DFT results

[DFT-PBEsol] hexagonal La2O2S (P-3m1, no. 164), at 2 GPa (remark: without LO-TO splitting): highest Γ-point phonon frequency = 409 cm^-1
[DFT-PBEsol] hafnium tantalum nitride HfTaN2 (P-6m2, no. 187) (remark: without LO-TO splitting): highest Γ-point phonon frequency = 659 cm^-1
[DFT-PBEsol] rocksalt LiF, at 3 GPa (remark: without LO-TO splitting): highest Γ-point phonon frequency = 340 cm^-1 [experiment: LiF (Fm-3m) at ambient pressure: highest zone-centre phonon 305.2 cm⁻¹]
[PET-OMAD-S (machine-learned potential)] ZnCaSbF (P4/nmm, no. 129) (remark: without LO-TO splitting): highest Γ-point phonon frequency = 268 cm^-1